formula	symmetry	case	functional	result	experiment
NiPdIn4	P4/mmm	-	HSE12s+SOC	calculated VBM–CBM gap 0.0 eV	-
CaAgZn₂	R3m	-	r2SCAN+SOC	electronic density of states near the Fermi level (within about 0.2 eV) 0.444 states/eV per atom; avg. Fermi velocity vF 7.743 10⁵ m/s	-
Ca3SnSe4	Cmmm	-	PET-OMAD-S (machine-learned potential)	bulk modulus B 51 GPa	-
HfPdCuSn	F-43m	-	DFT (PBEsol)	bulk modulus B 152 GPa	-
Y₃CuAl₃Sn₂	P-62m	-	MS-B86bl	atomic volume 22 Å3/atom	-
Ta₆AgSn	Pm-3	-	DFT (r2SCAN)	E_form 0.1 eV/atom	-
CdSn₄SeTe₄	I4mm	-	HISS	atomic volume 30 Å3/atom	-
SrCaAgAs	F-43m	-	hybrid DFT (HSE06)	crystallographic density Dx 4.873 g/cm3; average nearest-neighbor distance 3.251 Å; cell length a 7.508 Å; average As-site bond length (8 nearest neighbors) 3.251 Å	-
InSnO₃	P-31m	-	optPBE-vdW	lowest optical phonon frequency at Γ (imaginary shown as negative) 90.93 cm^-1	-
ReGa	P2₁3	-	DFT (r2SCAN)	crystallographic density Dx 14.56 g/cm3; average nearest-neighbor distance 2.451 Å; cell length a 4.887 Å; average Ga-site bond length (13 nearest neighbors) 2.804 Å	-
Pd4Zn2CdSn	P4/mmm	-	DFT (r2SCAN)	calculated VBM–CBM gap 0.0 eV	-
ordered Hf₀.₅Ti₀.₅SiO₄	I-4m2	-	DFT (r2SCAN)	highest zone-center phonon frequency of the computed cell 1070 cm^-1; mixing enthalpy with respect to I41/amd HfSiO₄ and I41/amd TiSiO₄ 15.53 meV per atom	-
La3NiAl5	P-62m	-	PBEsol+DMFT	largest screened d-shell local moment in the paramagnetic phase 0.041 μB; largest instantaneous d-shell magnetic moment 1.023 μB; quasiparticle mass enhancement 1.038	-
Ag₂CdSnTe₃Se	Cm	-	LMBJ	calculated smallest direct gap 0.428 eV	-
Ti₃C₂N	Immm	-	DFT (r2SCAN)	atomic volume 10 Å3/atom	-
CsNdS₂	P6₃/mmc	-	hybrid DFT (HSE06)	maximum atom-resolved spin moment 2.988 μB	-
3R-indium monoselenide	-	biaxially strained by -2% in the (0001) plane	BEEF-vdW	calculated VBM–CBM gap 0.8 eV	unstrained InSe (R3m): band gap 1.26 eV (300 K, Photoluminescence)
epsilon-iron	-	[0001]–[1-100] shear strain: +0.75%	vdW-DF2	electronic density of states near the Fermi level (within about 0.2 eV) 1.430 states/eV per atom; avg. Fermi velocity vF 3.328 10⁵ m/s; E(ε) − E(0) 0.264 meV per atom; shear stress 1.029 GPa	-
Pd₂In	R3m	-	hybrid DFT (HSE06)	atomic volume 17 Å3/atom	-
CuAu₃F₈	C2/m	-	r2SCAN+D3(BJ)	E_form -1.1 eV/atom	-
Cs2Mg2AsSb	P4mm	-	PBEsol+D3	atomic volume 32 Å3/atom	-
TaRh₄Al₅	P4/mmm	at the lattice parameters of TaNi₄Al₅	r2SCAN+rVV10	electronic density of states near the Fermi level (within about 0.2 eV) 0.265 states/eV per atom	-
Sr₃S₂Te	P-3m1	-	DFT (r2SCAN)	atomic volume 31 Å3/atom	-
LiNi₄Sb	F-43m	-	DFT (r2SCAN)	crystallographic density Dx 7.962 g/cm3; average nearest-neighbor distance 2.511 Å; cell length a 6.718 Å; average Li-site bond length (16 nearest neighbors) 2.816 Å	-